Formula; Space group; Method; Resistivity at 300 K [μΩ cm]; measured
Mg2Cd5In5; C2/m; r²SCAN; 12; -
InZr3N2; P63/mmc; GGA-PBEsol; 96; -
Nd2Ta3Si4; P21/c; r²SCAN; 70; -
Nb2AlC MAX phase; P63/mmc; r²SCAN; 16; resistivity = 39 μΩ cm (295 K)
Zr2MoIn; P4/mmm; GGA-PBEsol; 33; -
Mg3Pt2Hg; P4/mmm; r²SCAN; 6; -
In2SbSe; P4/mmm; GGA-PBEsol; 20; -
V2Ru2Ge; I4/mmm; r²SCAN; 34; -
La4N3F; Pm-3m; GGA-PBEsol; 37; -
ScHf6N8; Fm-3m; r²SCAN; 16; -
Sc3Cu4Ge4; Immm; r²SCAN; 20; -
MgRh6GeAs3; P-6m2; GGA-PBEsol; 60; -
HfTa3C4; Pm-3m; GGA-PBEsol; 15; -
TiV2C3; P-3m1; GGA-PBEsol; 37; -
CaPd5Ge; P4/mmm; r²SCAN; 8; -
Sc4SiTe3; R-3m; r²SCAN; 52; -
SrCa2Zn2; Cmmm; GGA-PBEsol; 24; -
LiCaNi2Ge2; P-3m1; r²SCAN; 16; -
Ag2Au9In; C2/m; r²SCAN; 7; -
Ti6ON2; Pnnm; GGA-PBEsol; 29; -
Hf3ZrN2; Pm; r²SCAN; 31; -
Ir2ZrSi; Cmcm; r²SCAN; 53; -
Tb2Rh4In3; Cmce; r²SCAN; 70; -
LaAu2Al3; P6/mmm; r²SCAN; 11; -
YMgIn; P-62m; GGA-PBEsol; 40; -
TaNbC2; R-3m; GGA-PBEsol; 17; -
BaPd2SnAs; I4/mmm; r²SCAN; 24; -
ScNi2Si2; I4/mmm; GGA-PBEsol; 15; -
Sc3PbS; Cmcm; GGA-PBEsol; 67; -
Nb2PdAl3; P63/mmc; r²SCAN; 17; -
Tb3CuGa3; C2/m; r²SCAN; 87; -
Ho2Pt8B; Pm; r²SCAN; 57; -